Calculated properties

We ran DFT (r2SCAN) on MnCrF5 (#15) and found that its cell volume per atom is 12.8 Å³/atom. In the lab, it shows a volume of 12.86 Å³/atom (diffraction). When Ta2Pt (I4/mmm) is calculated with MS0, the cell volume per atom is 16.4 Å³/atom. When Y4Zn3Ga (#166) (+1.2% axial strain in the [1-100] direction) is calculated with DFT (r2SCAN), the cell volume per atom is 22.8 Å³/atom. When Ti4SnSe10 (#164) is calculated with rev-vdW-DF2, the cell volume per atom is 22.5 Å³/atom. When HgZnTe2 (#186) is calculated with DFT-PBEsol, the cell volume per atom is 31.2 Å³/atom. We ran DFT-PBEsol on Rh2Ga2Sn (#164) and found that its cell volume per atom is 16.8 Å³/atom. We ran CHGNet 0.3.0+D3(BJ) (machine-learned potential) on lead zirconate (#38) (-0.75% axial strain in the [001] direction) and found that its cell volume per atom is 14.9 Å³/atom. Experimentally, unstrained PbZrO3 (Amm2) has a volume of 14.36 Å³/atom (diffraction). We ran DFT-PBEsol on W2Zr3C5 (#166) and found that its cell volume per atom is 11.6 Å³/atom. When LiFeF6 (R-3) is calculated with DFT-PBEsol, the cell volume per atom is 13.5 Å³/atom. When CoCuAuNi2 (#99) (+0.8% isotropic strain within the (001) plane) is calculated with DFT-PBEsol, the cell volume per atom is 12.0 Å³/atom. When Pt2AgCu3 (#123) is calculated with DFT-PBEsol, the cell volume per atom is 13.5 Å³/atom. When HfZrSeS5 (#6) is calculated with r2SCAN+D3(BJ), the cell volume per atom is 21.1 Å³/atom. When Ta2VW3 (#123) is calculated with hybrid DFT (HSE06), the cell volume per atom is 16.0 Å³/atom. When Bi2Ir2O7 (Fd-3m) (+0.8% uniaxial strain along [111]) is calculated with DFT (r2SCAN), the cell volume per atom is 12.7 Å³/atom. When Cu5In4 (#139) is calculated with DFT (r2SCAN), the cell volume per atom is 16.6 Å³/atom. When BaTa2Se2S4 (#8) (at 1 GPa) is calculated with DFT (r2SCAN), the cell volume per atom is 27.4 Å³/atom. We ran rev-vdW-DF2 on HfZrV2Se8 (#10) and found that its cell volume per atom is 22.3 Å³/atom. We ran PET-OMAD-S (machine-learned potential) on W3MoO12 (I4mm) and found that its cell volume per atom is 13.9 Å³/atom. We ran r2SCAN+D3(BJ) on carbon ditelluride (#60) and found that its cell volume per atom is 34.9 Å³/atom. We ran DFT (r2SCAN) on ZrNb3Pt8 (#71) and found that its cell volume per atom is 16.5 Å³/atom. We ran DFT-PBEsol on Ca2FeO3Cl (#129) (+2% isotropic strain within the (001) plane) and found that its cell volume per atom is 14.2 Å³/atom. As measured, unstrained Ca2FeO3Cl (P4/nmm) has a volume of 14.44 Å³/atom (diffraction). We ran AM05 on LiAlW2O8 (#164) and found that its cell volume per atom is 13.1 Å³/atom. We ran DFT (r2SCAN) on CuInSi2O6 (#146) (+1% isotropic strain within the (0001) plane) and found that its cell volume per atom is 9.9 Å³/atom. We ran MACE-MPA-0 (machine-learned potential) on Ti8Ge (#139) (remark: doubtful: it relaxed to a cell whose proportions differ from the given one's by over 8%) and found that its cell volume per atom is 16.6 Å³/atom.